First-principles data

mTASK run on SnSc₂SrO₆ (R3), under 4 GPa finished: calculated smallest direct gap = 5.399 eV
HSE run on Zn₄BeS₃Se₂ (R3m) finished: calculated smallest direct gap = 2.795 eV, hole mass (harmonic mean over directions) = 0.429 m_e
r²SCAN run on ordered Mg₀.₂₅Zn₀.₇₅O (Cmmm) finished: calculated smallest direct gap = 1.983 eV [observed: Mg0.25Zn0.75O (alloy, P63mc): band gap 3.83 eV (film, optical absorption)]
HSE run on Ti₂HfSiC₄ (P3m1) finished: calculated smallest direct gap = 1.596 eV
GGA-PBEsol run on MgCd3S2Te2 (Pm), on the lattice of MgZn3S2Te2 finished: calculated smallest direct gap = 0.895 eV
HSE run on Ca3Se2Te (P-3m1) finished: calculated smallest direct gap = 3.253 eV
r²SCAN run on Al₄NAs₂Sb (I4̄), in the unit cell of Ga₄NAs₂Sb finished: calculated smallest direct gap = 0.550 eV
GGA-PBEsol run on Cu₃TlS₂ (P3̄m1), in the unit cell of KCu₃S₂ finished: calculated smallest direct gap = 0.698 eV
HSE run on Pb₂Sn₂S₂TeSe (Pm), under uniaxial strain of +1.2% in the [100] direction finished: calculated smallest direct gap = 1.301 eV
HSE run on ordered Mg₀.₇₅Zn₀.₂₅S (R3m) finished: calculated smallest direct gap = 3.905 eV
HSE run on AlAgS₂ (Pna2₁) finished: calculated smallest direct gap = 3.266 eV [observed: AlAgS2 (chalcopyrite, I-42d): band gap 3.13 eV]
N12-SX run on ZnSe finished: calculated smallest direct gap = 2.487 eV [observed: band gap 2.58 eV (sphalerite, at Γ)]
rVV10 run on Sn3Pt2S8Se2 (P3m1), -1.5% uniaxial strain along [11-20] (remark: doubtful: the gap is so narrow that the bands may be crossed or inverted) finished: calculated smallest direct gap = 1.168 eV
LDA run on CaBa₂SeO₆ (Fm3̄m) finished: calculated smallest direct gap = 2.287 eV
GW (G₀W₀@HSE06) run on rhombohedral BaTiO3 (R3m), +1% uniaxial strain along [11-20] finished: calculated smallest direct gap = 4.546 eV [observed: unstrained BaTiO3 (tetragonal, P4mm): smallest direct gap 3.13 eV (single crystal, 298 K, from k^2 extrapolation, optical absorption edge)]
r²SCAN run on ordered In₀.₅Al₀.₅N (R3̄m), under 5 GPa finished: calculated smallest direct gap = 3.123 eV [observed: In0.5Al0.5N (alloy, wurtzite, P63mc): optical gap 2.56 eV (film, sputtered on sapphire, degenerate n-type 10^20-10^21 cm-3, Burstein-Moss shifted)]
r²SCAN run on TiO₂ (I4/m), in the unit cell of GeO₂ finished: calculated smallest direct gap = 3.433 eV [observed: unstrained TiO2 (anatase, I41/amd): smallest direct gap 3.5 eV]
HSE run on KN3 (R-3m) finished: calculated smallest direct gap = 5.728 eV
r²SCAN run on AuScOSe (Cmme) finished: calculated smallest direct gap = 0.385 eV
optPBE-vdW run on SnCa₂O₄ (I4/mmm) finished: calculated smallest direct gap = 3.155 eV [observed: SnCa2O4 (Pbam): band gap 5.05 eV]
GGA-PBEsol run on Na₄K₃RbS₄ (I4mm), [100], [001] shear strain component = +3.6% finished: calculated smallest direct gap = 2.468 eV
GGA-PBEsol run on K2AgF3 (Immm) finished: calculated smallest direct gap = 2.125 eV
HSE run on rutile MgF₂, starting from the rutile prototype finished: calculated smallest direct gap = 9.518 eV [observed: band gap 12.2 eV]
LDA run on HfO₂ (Pa3̄), in the unit cell of RuO₂ finished: calculated smallest direct gap = 4.597 eV [observed: unstrained HfO2 (phase not stated): smallest direct gap 5.9 eV]